| crystal | symmetry | case | functional | remark | result | experimental value |
|---|---|---|---|---|---|---|
| HfSnS2Se2 | Pm, monoclinic | +1% uniaxial strain along [001] | DFT-LDA | - | computed band gap 0.00 eV | - |
| BeZnSeTe | P3m1 | - | DFT (PBE) | - | volume 23.3 Å³ per atom | - |
| Na2GeO3 | Cmc2_1, orthorhombic | at 20 GPa | AM05 | - | hole mass (harmonic mean over directions) 1.100 m_e | - |
| NaAuSe | P4/nmm, tetragonal | - | rev-vdW-DF2 | - | energy of formation -0.29 eV per atom | - |
| pre-perovskite PbTiO3 | I4/m, tetragonal | -2% uniaxial strain along [001] | DFT (PBE) | - | volume 15.3 Å³ per atom | unstrained PbTiO3 (I4/m): volume 14.65 Å³/atom (293 K, diffraction) |
| Al4AsPN2 | P-42m, tetragonal | - | DFT (PBEsol) | - | elastic Debye temperature 509.7 K | - |
| Ca2TiMnO6 | P4/mmm, tetragonal | - | DFT (r2SCAN) | not the ground state | net moment 0.30 μB per atom | - |
| Cr2AsBr2I | Pmm2, orthorhombic | on the lattice of Cr2PBr2I | r2SCAN+rVV10 | - | net moment 1.00 μB per atom | - |